Formula  Space group  System  Method  Remark  Result  measured
BiBr₃ (bismuth bromide)  P6₃22, #182  -  GLLB-SC  -  hole effective mass (harmonic mean over directions) 1.815 m_e  -
PtNi₃Si₄ (platinum nickel silicide)  Pm, #6  -  AM05  -  density of states within about 0.2 eV of the Fermi energy 0.280 states/eV per atom  -
ZnI2O6  P21  +0.75% biaxial strain in the (001) plane  PET-MAD-S 1.6 (machine-learned potential)  -  total energy per atom referenced to zero strain 0.326 meV per atom; average in-plane normal stress (+ tensile, − compressive) 0.467 GPa  -
cubic SrF₂  Fm3̄m, #225  under biaxial strain of +0.5% in the (001) plane  MACE-MPA-0 (machine-learned potential)  -  total energy per atom referenced to zero strain 0.350 meV per atom; average in-plane normal stress (+ tensile, − compressive) 0.655 GPa  -
zinc-blende GaAs  F-43m  -  RPBE  -  atomic volume 24.7 Å³/atom  volume = 22.59 Å³/atom (diffraction)
KMgSb (potassium magnesium antimonide)  P4/nmm, #129  -  PBE  doubtful  hole effective mass (harmonic mean over directions) 0.519 m_e  -
AgNO₂  Imm2, #44  -  LDA  -  hole effective mass (harmonic mean over directions) 1.294 m_e  -
ordered Ti₀.₅Zr₀.₅Te₂  P2/m, #10  +2.4% strain along [010], no Poisson relaxation  rev-vdW-DF2  -  average nearest-neighbor distance ⟨d_NN⟩ 2.818 Å; distance from titanium to the closest atom in its first coordination shell 2.806 Å; longest center-to-vertex distance in the Ti coordination polyhedron 2.807 Å  -